Computed values

[GW (G₀W₀@HSE06)] Ge₃Si (space group R3m, rhombohedral): calculated smallest direct gap = 1.338 eV
[r2SCANh] CsKCd₂SPo₂ (space group Cm, monoclinic), biaxially strained by +3.6% in the (001) plane: calculated smallest direct gap = 1.780 eV, E_strained − E_unstrained = 8.865 meV per atom, direction-averaged in-plane stress σ_ip (positive for tension) = 1.023 GPa
[SG4] BaAs (space group P6̄m2, hexagonal), in the unit cell of BaSb (remark: doubtful: the gap is so narrow that the bands may be crossed or inverted): calculated smallest direct gap = 0.605 eV
[M06-HF] KLiMg₂As₂ (space group P4mm, tetragonal): calculated smallest direct gap = 5.687 eV
[GW (G₀W₀@PBE)] rock-salt ZnO (space group Fm-3m): calculated smallest direct gap = 3.417 eV [experimental value: ZnO (P63mc): band gap = 3.37 eV (powder, 10 K, photoluminescence)]
[evGW0@PBEsol] LaYCN₂O₂ (space group P3m1, trigonal), P = 20 GPa: calculated smallest direct gap = 5.658 eV
[HSE06] Cs₂NaGaI₄ (space group P2/m, monoclinic): calculated smallest direct gap = 3.965 eV, harmonic mean of the directional hole effective masses = 1.085 m_e
[GW (G₀W₀@r2SCAN)] RbInW2O8 (space group P-3m1): calculated smallest direct gap = 6.999 eV
[HSE06] MgPb₂S₂Se (space group I4/mmm, tetragonal): calculated smallest direct gap = 1.787 eV, median ħω of optical transitions = 4.361 eV
[WC] ZnSe (space group Pmmn, orthorhombic): calculated smallest direct gap = 1.457 eV [experimental value: ZnSe (F-43m): band gap = 2.82 eV]
[GW (G₀W₀@r2SCAN)] YCuSe₂ (space group P2/m, monoclinic), in the unit cell of YCuS₂: calculated smallest direct gap = 1.278 eV
[HSE06] In2Al3As3P2 (space group R3m), -1% biaxial strain in the (0001) plane: calculated smallest direct gap = 2.232 eV
[HSE06] LiY₂AuO₂Te₂ (space group P4̄m2, tetragonal): calculated smallest direct gap = 2.067 eV
[DD-RSH-CAM] InGa₂P₃ (space group I4̄m2, tetragonal), biaxially strained by +1.2% in the (001) plane: calculated smallest direct gap = 1.901 eV
[DD-r2SCANH] BaMgO₂ (space group P4/nmm, tetragonal): calculated smallest direct gap = 5.552 eV
[HSE06] LaAuSe₂ (space group Pnnm, orthorhombic), (010)-plane biaxial strain: -4.5%, cell clamped out of plane: calculated smallest direct gap = 2.092 eV, E_strained − E_unstrained = 35.01 meV per atom, direction-averaged in-plane stress σ_ip (positive for tension) = -4.750 GPa